{"formula": "chalcopyrite CdSiAs₂", "sg": "I4̄2d, #122", "case": "light: sun, lifetime: 1, gap: HSE06, bands: semilocal", "xc": "HSE06, with r²SCAN's spin-orbit correction", "calculated bandgap of the PV cell absorber [eV]": 1.47, "measured": "band gap = 1.55 eV (chalcopyrite, at Γ)"}
{"formula": "cubic tin sulfide SnS", "sg": "P2₁3, #198", "case": "light: lamp, lifetime: 1, gap: HSE06, bands: semilocal", "xc": "HSE06, with r²SCAN's spin-orbit correction", "calculated bandgap of the PV cell absorber [eV]": 2.07, "measured": "SnS (orthorhombic layered, Pnma): band gap = 1.15 eV (80 K, optical absorption)"}